We ran GGA-PBEsol on orthorhombic Na2ZnSn2S6 (#43) and found that its calculated energy band gap is 1.68 eV. When Na2ZnSn2S6 (Fdd2) is measured, the band gap is 2.71 eV (orthorhombic).
We ran HSE06, corrected for spin-orbit coupling on chalcopyrite ZnSnAs2 (I-42d) and found that its calculated energy band gap is 0.56 eV. Experimentally, it has a band gap of 0.7 eV (polycrystal, thermal gap from Arrhenius slope of high-temperature conductivity).
When orthorhombic Ba2GdInTe5 (#36) is calculated with LAK, the calculated energy band gap is 1.23 eV.
We ran BEEF-vdW on Dy2S3 (Pnma) (remark: 4f levels left out) and found that its calculated energy band gap is 0.92 eV. In the lab, it shows a band gap of 1.77 eV (orthorhombic).
We ran HSEsol on chalcopyrite CuAlS2 (#122) and found that its calculated energy band gap is 3.07 eV. As measured, CuAlS2 (I-42d) has a band gap of 3.6 eV (direct).
When skutterudite CoSb3 is calculated with r²SCAN, corrected for spin-orbit coupling, the calculated energy band gap is 0.40 eV. When it is measured, the band gap is 0.23 eV (skutterudite).
We ran BEEF-vdW on tetragonal CoSb2O6 (#136) and found that its calculated energy band gap is 0.00 eV. Measurements on CoSb2O6 (P42/mnm) find an optical gap of 1.82 eV (powder, UV-visible spectroscopy).
We ran MS2 on chalcopyrite AgAlS2 and found that its calculated energy band gap is 2.37 eV. Experiment gives it a band gap of 3.13 eV (chalcopyrite).